yttrium scandate (YScO$_3$) (Pm-3m, cubic) was studied in DFT (PBE), where its crystal density equals 4.688 g/cm³, its average nearest-neighbor distance equals 2.170 angstrom, its unit-cell edge length a equals 4.009 angstrom and its mean bond length between the Sc site and its 6 nearest neighbours equals 2.004 angstrom. In experiments on YScO3 (perovskite, Pnma), the density is 4.931 g/cm³ (from unit-cell volume).
CdAl2Se4 (Fd-3m) was studied in MACE-MPA-0 (machine-learned potential), where its heat of formation equals -0.8 eV per atom.
GeSn2N4 (P21/m) was studied in AM05, where its calculated lowest direct band-gap energy E$_{dir}$ equals 0.313 eV.
Within DFT (PBE), cubic perovskite CaMoO$_3$ (Pm-3m, cubic) (at 3 GPa) is found to have a unit-cell edge length a of 3.936 angstrom, a crystal density of 5.010 g/cm³, an average nearest-neighbor distance of 2.131 angstrom, a distance from molybdenum to the closest atom in its first coordination shell of 1.968 angstrom, a longest Mo–neighbour distance in the first coordination sphere of 1.968 angstrom and a dilatation ΔV/V of -1.531 %. Experimentally, CaMoO3 (perovskite type, Pnma) at ambient pressure has a density of 5.171 g/cm³ (X-ray cell volume).
Within HSE06 hybrid DFT, KGdIr$_2$Se$_6$ (P4/mmm, tetragonal) is found to have a calculated band gap E$_g$ of 0.0 eV.
Within DFT (PBEsol), Ga5AlP6 (Cm) (remark: doubtful) is found to have an effective mass of electrons of 0.34 m_e.
Hg2ZnSe3 (C2) was studied in DFT (PBE) (remark: doubtful), where its average ε$_∞$ equals 8.659 and its directionally averaged long-wavelength refractive index equals 2.943.
VMoS$_3$Se (P3m1, trigonal) was studied in r²SCAN+rVV10, where its DOS near E$_F$ (about ±0.2 eV) equals 0.095 states/eV per atom, its electron spin polarization in an energy window around E$_F$ equals -48.11 % and its highest spin moment of any atom equals 0.856 μ_B.
Within GLLB-SC, Si$_6$Ge$_5$Sn (Cm, monoclinic) (+3% shear strain between [010] and [100]) is found to have a calculated lowest direct band-gap energy E$_{dir}$ of 0.450 eV.
Within DFT (PBE), Zn$_2$STe (P3m1, trigonal) (at 0.5 GPa) (remark: without LO-TO splitting) is found to have a highest-frequency Γ mode without LO–TO splitting of 284 cm-1.
cubic perovskite barium zirconate was studied in DFT (PBEsol), where its cell volume per atom equals 15 Å3/atom. In experiments on BaZrO3 (Pm-3m), the volume is 14.73 Å³/atom (diffraction).
Within DFT (PBE), ScPb$_2$NbO$_6$ (Amm2, orthorhombic) (-3% biaxial strain in the (100) plane) is found to have a longest Sc–neighbour distance in the first coordination sphere of 2.195 angstrom and a (100) out-of-plane strain of 2.141 %.
Within HSE06 hybrid DFT, MnPtTe$_2$ (Pmma, orthorhombic) (+1% uniaxial strain along [100]) is found to have a calculated band gap E$_g$ of 0.0 eV.
Within PBE+D3(BJ), WSeTe (P-3m1) (P-3m1 order with 10% unlike pairs) is found to have a crystal density of 9.879 g/cm³ and an average nearest-neighbor distance of 2.601 angstrom.
Within rVV10, CsCl-type YIr is found to have a cell volume per atom of 21 Å3/atom. Experimentally, YIr (Pm-3m) has a volume of 19.65 Å³/atom (diffraction).
Within DFT (PBEsol), Nb$_2$CuAl (Pmmm, orthorhombic) (+1% biaxial strain in the (001) plane, other dimensions held) is found to have a DOS near E$_F$ (about ±0.2 eV) of 0.685 states/eV per atom, an energy difference ΔE with respect to the unstrained lattice of 3.193 meV per atom and a ⟨σ$_∥$⟩ (tension positive) of 3.524 GPa.
In$_2$AuCl$_3$ (P-3m1, trigonal) (at 3 GPa) was studied in RPBE, where its calculated lowest direct band-gap energy E$_{dir}$ equals 1.109 eV.
Within DFT (PBEsol), epsilon-tantalum nitride (P-62m, hexagonal) (-2% biaxial strain in the (0001) plane) is found to have a cell volume per atom of 11 Å3/atom. Experiment gives unstrained TaN (P-62m) a volume of 11.34 Å³/atom (diffraction).
Within PBE+U, EuBi$_2$S$_4$ (Pnma, orthorhombic) is found to have a highest spin moment of any atom of 6.730 μ_B.
TaWSe4 (C2/m) was studied in optB88-vdW, where its cell volume per atom equals 22 Å3/atom.
Within MEAM (force field), CoFeNi$_2$ (P4mm, tetragonal) is found to have a Hill shear modulus of 74.19 GPa, a Young's modulus (Voigt–Reuss–Hill average) of 197.1 GPa, a C$_{11}$ of 348.3 GPa, a C$_{12}$ of 82.92 GPa, a C$_{13}$ of 147.4 GPa and a C$_{33}$ of 274.7 GPa.
ScPbSe$_2$I (I-4m2, tetragonal) (on the lattice of ScSnSe2I) was studied in HSEsol, where its calculated lowest direct band-gap energy E$_{dir}$ equals 1.561 eV.
Ge$_2$CSe$_6$ (C222, orthorhombic) was studied in MACE-MPA-0 (machine-learned potential) (remark: doubtful: it relaxed to a cell whose proportions differ from the given one's by over 8%), where its minimum optical phonon frequency ω$_{min}$ at the Γ point (imaginary modes negative) equals -34.92 cm-1.
Within DFT (PBEsol), TiWCN (P3m1, trigonal) (-3% uniaxial strain along [0001]) is found to have a unit-cell edge length a of 2.902 angstrom, a unit-cell edge length c of 5.393 angstrom, a crystal density of 10.88 g/cm³, an average nearest-neighbor distance of 2.142 angstrom, a distance from carbon to the closest atom in its first coordination shell of 2.129 angstrom and a longest C–neighbour distance in the first coordination sphere of 2.165 angstrom.